{"compound": "HgRh2O4", "space_group": "Fd-3m, #227", "method": "HSE06", "theoretical lowest direct bandgap [eV]": 2.393}
{"compound": "CaZrBi2", "space_group": "R-3m", "system": "-1.2% uniaxial strain along [1-100]", "method": "HSE06", "V/N [A^3/atom]": 29.7}
{"compound": "Au6LiAg", "space_group": "Cmmm, #65", "system": "-0.75% uniaxial deformation along [010]", "method": "PBEsol", "V/N [A^3/atom]": 16.5}
{"compound": "hafnium germanate", "space_group": "I41/a, #88", "system": "-1.2% uniaxial deformation along [100]", "method": "r2SCAN", "lattice constant c [Å]": 10.56, "mass per unit volume [g/cm3]": 8.481, "⟨d_NN⟩ [Å]": 1.826, "shortest bond length from Ge to its first coordination sphere [Å]": 1.766, "longest Ge–neighbour distance in the first coordination sphere [Å]": 1.769, "average transverse strain [%]": 0.379, "measured": "unstrained HfGeO4 (I41/a): a = 4.862, c = 10.497 Å (diffraction)"}
{"compound": "H3SBr", "space_group": "R3m, #160", "system": "+1.5% uniaxial deformation along [1-100]", "method": "r2SCAN+D4", "theoretical lowest direct bandgap [eV]": 4.863}
{"compound": "W3Cu2", "space_group": "I4/mmm, #139", "method": "HSE06", "compression modulus [GPa]": 240}
{"compound": "In2GaN3", "space_group": "P-3m1, #164", "method": "r2SCAN", "a-axis lattice constant [Å]": 3.196, "lattice constant c [Å]": 7.856, "mass per unit volume [g/cm3]": 8.159, "⟨d_NN⟩ [Å]": 2.239, "shortest bond length from N to its first coordination sphere [Å]": 2.182, "longest N–neighbour distance in the first coordination sphere [Å]": 2.313}
{"compound": "In5As3O3", "space_group": "Pmm2, #25", "method": "r2SCAN", "maximum zone-centre phonon frequency ω_max of the modelled cell [1/cm]": 787.2}
{"compound": "zinc oxide", "space_group": "P63mc, #186", "system": "biaxial ε_∥ = -1%, (11-20) plane", "method": "r2SCAN", "remark": "without LO-TO splitting", "top zone-centre optical mode [1/cm]": 568}
{"compound": "Mg2HfIn", "space_group": "P4/mmm, #123", "method": "r2SCAN", "(ρλ)_ab [10⁻¹⁶ Ω m²]": 17.94, "ρλ along the c-axis [10⁻¹⁶ Ω m²]": 17.32}
{"compound": "CaIn2Se4", "space_group": "I422", "method": "PBEsol", "V/N [A^3/atom]": 26.7}
{"compound": "Cs2KNaOI2", "space_group": "Immm, #71", "method": "r2SCAN", "longest O–neighbour distance in the first coordination sphere [Å]": 2.422}
{"compound": "K2SnPbF6", "space_group": "Pm, #6", "method": "PBEsol", "E_form [eV/atom]": -2.47}
{"compound": "PdSnIn2", "space_group": "Cmmm, #65", "method": "PET-OMat-S (machine-learned potential)", "E_form [eV/atom]": -0.13}
{"compound": "Ta2V2GeSi", "space_group": "P4mm", "method": "LDA", "density of electronic states g(E) within roughly 0.2 eV on either side of the Fermi level [states/eV per atom]": 0.561}
{"compound": "zirconium germanate", "space_group": "Cmmm, #65", "system": "biaxial ε_∥ = +0.8%, (010) plane", "method": "HSE06", "theoretical lowest direct bandgap [eV]": 3.022, "energy difference ΔE with respect to the unstrained lattice [meV atom⁻¹]": 2.851, "average in-plane stress (tensile positive) [GPa]": 5.361}
{"compound": "AlB3As2P2", "space_group": "Fmm2, #42", "method": "PET-OMat-S (machine-learned potential)", "Hill shear modulus [GPa]": 87.97, "isotropic Young's modulus in the Voigt–Reuss–Hill (VRH) scheme [GPa]": 211.5, "maximum zone-centre phonon frequency ω_max of the modelled cell [1/cm]": 687.4, "formation energy referenced to the P-4m2 phases of B2AsP and Al2AsP [meV atom⁻¹]": 171.0, "ν_VRH": 0.202, "empirical-model Hv [GPa]": 13.28}
{"compound": "WAlO4", "space_group": "C2/m", "system": "+2% biaxial strain in the (001) plane", "method": "r2SCAN", "V/N [A^3/atom]": 10.1, "measured": "unstrained WAlO4 (C2/m): volume 9.78 Å³/atom (diffraction)"}
{"compound": "Lu2InSe", "space_group": "R-3m, #166", "method": "HSE06", "density of electronic states g(E) within roughly 0.2 eV on either side of the Fermi level [states/eV per atom]": 0.356, "mean magnitude of the group velocity on the Fermi surface [10⁵ m/s]": 6.387}
{"compound": "NaAg3SnSe4", "space_group": "P-43m, #215", "method": "PBEsol", "E_form [eV/atom]": -0.20}
{"compound": "Hf4RuAlC2", "space_group": "P-6m2, #187", "method": "PBEsol", "E_form [eV/atom]": -0.64}
{"compound": "MnFe2Si", "space_group": "Fm-3m", "system": "+0.8% biaxial strain in the (110) plane", "method": "MVS", "density of electronic states g(E) within roughly 0.2 eV on either side of the Fermi level [states/eV per atom]": 0.935, "mean magnitude of the group velocity on the Fermi surface [10⁵ m/s]": 3.207, "degree of spin polarisation around E_F [%]": -43.88, "maximum atom-resolved spin moment [Bohr magnetons]": 2.711}
{"compound": "Ba2SrO3", "space_group": "P-3m1, #164", "method": "PBEsol", "polarization-averaged long-wavelength refractive index": 2.045, "optical birefringence (extraordinary minus ordinary)": -0.001}
{"compound": "SrCoF6", "space_group": "R-3m, #166", "method": "r2SCAN", "V/N [A^3/atom]": 12.6}